DFT results

BEEF-vdW gives cubic Ag2MoO4 (Fd-3m) a unit-cell edge length a of 9.535 Å. Measurements on Ag2MoO4 (Fd-3m) find a = 9.26 Å (spinel).
r²SCAN gives monoclinic CsBi4Te6 (C2/m) a unit-cell edge length a of 52.559 Å, a unit-cell edge length b of 4.430 Å, a c-axis length of 14.709 Å and an angle between the a and c axes of 100.77 °. Measurements on it find a = 51.92, b = 4.402, c = 14.512 Å (single crystal, 293 K, single-crystal X-ray diffraction, on the paper's own axes).
vdW-DF2 gives L12 TaRh3 a unit-cell edge length a of 3.990 Å. Experiment gives TaRh3 (Pm-3m) a = 3.86 Å (L1_2).
r2SCANh gives tetragonal TlGaTe2 (I4/mcm) a unit-cell edge length a of 8.591 Å and a c-axis length of 6.873 Å. Experimentally, it has a = 8.429 Å.
BEEF-vdW gives scheelite-type CaMoO4 a unit-cell edge length a of 5.311 Å and a c-axis length of 11.670 Å. Experimentally, it has a = 5.23, c = 11.44 Å.
revPBE predicts that Co2MnGe (Fm-3m) has a unit-cell edge length a of 5.767 Å. When it is measured, a = 5.743 Å (L2_1 Heusler, bulk).
r2SCAN+rVV10 gives K3B6O10Br (R3m) a unit-cell edge length a of 10.089 Å and a c-axis length of 8.748 Å. Measurements on it find a = 10.115, c = 8.859 Å (single crystal).
r2SCAN+D3 gives beta-MgMoO4 (C2/m) (remark: D3 may have made this false) a unit-cell edge length a of 10.251 Å, a unit-cell edge length b of 9.233 Å, a c-axis length of 7.023 Å and an angle between the a and c axes of 107.32 °.
PBE gives rhombohedral Bi2Te3 (R-3m) a unit-cell edge length a of 4.441 Å and a c-axis length of 33.145 Å. Experiment gives it a = 4.384, c = 30.487 Å (rhombohedral tetradymite).
r2SCAN+D3 predicts that La2O2Te (I4/mmm) has a unit-cell edge length a of 4.114 Å and a c-axis length of 13.065 Å. When it is measured, a = 4.123, c = 13.096 Å (diffraction).
HSE06+D3 gives Ti2InC MAX phase a unit-cell edge length a of 3.069 Å and a c-axis length of 13.869 Å. Experimentally, it has a = 3.134, c = 14.077 Å (polycrystal, X-ray diffraction).
HSE06+D3 predicts that hexagonal Ti5Si3 has a unit-cell edge length a of 7.294 Å and a c-axis length of 4.989 Å. Measurements on it find a = 7.465, c = 5.162 Å (Mn5Si3 type).
r2SCAN+D3 gives C15 LaPt2 (Fd-3m) a unit-cell edge length a of 7.781 Å. In the lab, it shows a = 7.774 Å (diffraction).
r2SCANh gives rhombohedral Th3N4 (R-3m) a unit-cell edge length a of 3.867 Å and a c-axis length of 27.466 Å. As measured, Th3N4 (R-3m) has a = 3.87, c = 27.39 Å (hexagonal).
r2SCAN+D4 predicts that hexagonal YMnO3 (P63cm) has a unit-cell edge length a of 6.100 Å and a c-axis length of 11.429 Å. As measured, it has a = 6.147, c = 11.437 Å (hexagonal ferroelectric, single crystal, 300 K, single-crystal X-ray diffraction).
optB86b-vdW gives rutile NiF2 (P42/mnm) a unit-cell edge length a of 4.662 Å and a c-axis length of 3.080 Å. In experiments on it, a = 4.65, c = 3.083 Å (rutile).
BLYP gives tetragonal BaLa2ZnO5 (I4/mcm) a unit-cell edge length a of 7.040 Å and a c-axis length of 11.855 Å. In experiments on it, a = 6.91, c = 11.598 Å (tetragonal, x-ray powder Rietveld refinement).
rev-vdW-DF2 predicts that NbMn2 (P63/mmc) has a unit-cell edge length a of 4.782 Å and a c-axis length of 7.858 Å. When it is measured, a = 4.86, c = 7.96 Å (MgZn2 type (C14)).
optB88-vdW predicts that Heusler Co2TiAl has a unit-cell edge length a of 5.815 Å. Measurements on Co2TiAl (Fm-3m) find a = 5.848 Å (298 K).
r²SCAN gives hexagonal CrH (P63/mmc) a unit-cell edge length a of 2.816 Å and a c-axis length of 4.536 Å. In experiments on it, a = 2.727 Å (hcp).
r²SCAN predicts that zinc-blende GaN (F-43m) has a unit-cell edge length a of 4.498 Å. Experimentally, it has a = 4.503 Å (zincblende, 300 K).
revPBE predicts that orthorhombic Ir2S3 (Pbcn) has a unit-cell edge length a of 8.567 Å, a unit-cell edge length b of 6.083 Å and a c-axis length of 6.216 Å.
optB86b-vdW predicts that orthorhombic Ba2YInSe5 (Cmc21) has a unit-cell edge length a of 4.270 Å, a unit-cell edge length b of 18.750 Å and a c-axis length of 13.272 Å. As measured, it has a = 4.252, b = 18.74, c = 13.271 Å (153 K, diffraction, on the paper's own axes).
revPBE gives hexagonal close-packed Tm a unit-cell edge length a of 3.597 Å and a c-axis length of 5.592 Å. In the lab, Tm (P63/mmc) shows a = 3.53, c = 5.55 Å (293 K).
PBE+D3 predicts that orthorhombic CaPtO3 (Cmcm) has a unit-cell edge length a of 3.157 Å, a unit-cell edge length b of 9.875 Å and a c-axis length of 7.366 Å. In the lab, it shows a = 3.126, b = 9.92, c = 7.351 Å (on the paper's own axes).
optB88-vdW predicts that orthorhombic Ba2In2Se5 (Pbca) has a unit-cell edge length a of 12.341 Å, a unit-cell edge length b of 13.744 Å and a c-axis length of 13.276 Å. As measured, it has a = 12.225, b = 13.657, c = 13.182 Å (diffraction, on the paper's own axes).
MS2 predicts that rhombohedral LiCa3OsO6 (R-3c) has a unit-cell edge length a of 9.233 Å and a c-axis length of 10.731 Å. Experiment gives it a = 9.274, c = 10.78 Å (290 K, diffraction).
HSE06+D3 gives hexagonal Zr5Ge3 (P63/mcm) a unit-cell edge length a of 7.952 Å and a c-axis length of 5.480 Å. Experimentally, it has a = 8.01 Å (D8_8).
r2SCAN+D4 predicts that gahnite (ZnAl2O4) has a unit-cell edge length a of 8.058 Å. In experiments on it, a = 8.101 Å (gahnite (spinel)).
r2SCAN0 predicts that hexagonal LaCu2 (P6/mmm) has a unit-cell edge length a of 4.344 Å and a c-axis length of 3.856 Å. Measurements on it find a = 4.345, c = 3.819 Å (diffraction).
BEEF-vdW gives hexagonal Sc5Si3 (P63/mcm) a unit-cell edge length a of 7.879 Å and a c-axis length of 5.802 Å. When it is measured, a = 7.861, c = 5.812 Å (cell quoted from ICSD entry 23932).
HSE06 gives L12 LaPd3 (Pm-3m) a unit-cell edge length a of 4.199 Å. As measured, it has a = 4.234 Å (diffraction).